Compound & Symmetry & Case & Functional & Remark & Result & measured \\
\hline
ZnGaAlS$_{4}$ & I-4, No. 82 & - & LDA & - & calculated band gap 2.79 eV & - \\
wurtzite lithium chloride & - & - & r2SCAN+D3(BJ) & - & volume 19.9 Å³ per atom & LiCl (Fm-3m): volume = 17.00 Å³/atom (diffraction) \\
beta-cobalt aluminide & - & - & r²SCAN & - & density of states within about 0.2 eV of the Fermi level 0.360 states/eV per atom; mean Fermi velocity 3.274 10⁵ m/s & - \\
ordered Ge$_{0.5}$Sn$_{0.5}$BrI & R3m, No. 160 & - & rev-vdW-DF2 & - & volume 34.7 Å³ per atom & - \\
NiAs-type SnCu & - & - & GGA-PBEsol & - & volume 18.3 Å³ per atom & volume = 19.33 Å³/atom (diffraction) \\
GeP & - & sheet, +2.25% biaxial strain in its plane & LDA & - & mean distance to the nearest neighbour 2.341 Å; height between the outermost atoms 4.811 Å; shortest distance from Ge to its first shell of neighbours 2.330 Å; longest distance from Ge to its first shell of neighbours 2.471 Å & - \\
CdZnNb$_{2}$S$_{7}$ & C2, No. 5 & - & PET-OMat-S+D3(BJ) (machine-learned potential) & - & volume 23.5 Å³ per atom & - \\
Mg$_{2}$ZnPAs & P3m1, No. 156 & - & mBJ & - & calculated band gap 1.32 eV & - \\
CoNi$_{3}$B$_{2}$ & Fmm2, No. 42 & - & WC & - & net moment 0.12 μB per atom & - \\
CuSnO2 & - & sheet, -1% uniaxial strain along a shortest lattice vector & PBE+D3(BJ) & doubtful & density of states within about 0.2 eV of the Fermi level 0.240 states/eV per atom & - \\
ordered In$_{0.5}$Ga$_{0.5}$P & P3m1, No. 156 & shear strain of +1.8% between the [1-100] and [11-20] directions & GGA-PBEsol & - & lowest optical phonon at the zone centre (negative if imaginary) 60.05 cm⁻¹ & - \\
Pb$_{2}$ZrGeN$_{4}$ & Cm, No. 8 & (100)-plane biaxial strain: -2% & LDA & - & hole mass (harmonic mean over directions) 0.627 m_e; energy relative to the unstrained cell 6.602 meV/atom; mean in-plane stress, positive in tension -3.418 GPa & - \\
trigonal tellurium & P3$_{1}$21, No. 152 & +1.5% [11-20] uniaxial strain & PBE0 & doubtful: the step to a band edge, which was taken from another method's bands, may not hold here & calculated band gap 1.01 eV & unstrained Te (P3121): band gap = 0.33 eV \\
I1 Mg1 Sc1 Te2 & I$\bar{4}$m2, tetragonal & - & GGA-PBE & - & volume 35.5 Å³ per atom & - \\
Bi2O2Se & I4/mmm & - & LDA & - & lowest optical phonon at the zone centre (negative if imaginary) 59.93 cm⁻¹ & - \\
ordered Ge$_{0.25}$Si$_{0.75}$O$_{2}$ & Cmmm, No. 65 & under uniaxial strain of -2.25% in the [010] direction, other dimensions fixed & GGA-PBE & - & hole mass (harmonic mean over directions) 1.259 m_e; uniaxial stress, positive in tension -13.00 GPa & - \\
ordered W$_{0.5}$Mo$_{0.5}$Si$_{2}$ & P2, No. 3 & (001)-plane biaxial strain: -2.4% & PET-OMAD-S (machine-learned potential) & - & volume 12.8 Å³ per atom & - \\
CoSi & P63/mmc & started as wurtzite & r²SCAN & doubtful: it includes the strain energy of another functional's geometry & energy relative to the P213 structure 701.8 meV/atom & - \\
MgHgSe2 & R3m & +1.6% biaxial strain in the (0001) plane & GGA-PBE & without LO-TO splitting & top optical phonon 255 cm⁻¹ & - \\
LiCu$_{6}$Cd & P4/mmm, No. 123 & - & PET-OMat-S (machine-learned potential) & - & elastic constant C44 54.97 GPa & - \\
HfWC & P3m1, No. 156 & - & revPBE & - & energy of formation -0.43 eV per atom & - \\
Hf2NiCu & Amm2 & +1.6% biaxial strain in the (010) plane, other dimensions held & GGA-PBEsol & doubtful & mean in-plane stress, positive in tension 5.416 GPa & - \\
Ta$_{2}$RuFe & P4/mmm, No. 123 & using the V$_{2}$RuFe cell parameters & RPBE & - & net moment 0.29 μB per atom & - \\
AgAu$_{6}$In$_{5}$ & P3m1, No. 156 & - & LDA & doubtful: it includes the strain energy of another functional's geometry & energy of formation -0.01 eV per atom & - \\
monoclinic lithium sulfate & - & - & GGA-PBE & - & shortest distance from O to its first shell of neighbours 1.489 Å; longest distance from O to its first shell of neighbours 1.495 Å & - \\
BaMo$_{6}$S$_{8}$ Chevrel phase & - & (0001)-plane biaxial strain: -0.8% & GGA-PBEsol & - & energy relative to the unstrained cell 1.089 meV/atom; mean in-plane stress, positive in tension -1.105 GPa & - \\
nickel cobalt sulfide & Fd-3m, No. 227 & -0.8% [110] uniaxial strain & PET-OMat-S (machine-learned potential) & - & volume 14.5 Å³ per atom & - \\
ordered In$_{0.5}$Ga$_{0.5}$P$_{0.5}$As$_{0.5}$ & P3m1, No. 156 & - & GFN1-xTB (tight binding) & without LO-TO splitting & top optical phonon 320 cm⁻¹ & - \\
Fe$_{3}$Co$_{2}$Pt & P-3m1, No. 164 & shear strain of +1.12% between the [11-20] and [0001] directions & GGA-PBEsol & - & net moment 2.04 μB per atom & - \\
Na$_{6}$VWO$_{8}$ & P2, No. 3 & - & HSE & - & net moment 0.06 μB per atom & - \\
GeZrO$_{4}$ & R-3m, No. 166 & - & MACE-MPA-0+D3(BJ) (machine-learned potential) & doubtful: it relaxed to a cell whose proportions differ from the given one's by over 8% & elastic constant C44 172.1 GPa; Poisson's ratio (Hill average) 0.351; longitudinal speed of sound in a polycrystal 7.183 km/s; transverse speed of sound in a polycrystal 3.442 km/s; elastic Debye temperature 530.9 K & - \\
MnFe$_{2}$Ni$_{9}$ & P4/mmm, No. 123 & (001)-plane biaxial strain: -0.5% & MEAM (force field) & - & energy relative to the unstrained cell 0.468 meV/atom; mean in-plane stress, positive in tension -1.342 GPa & - \\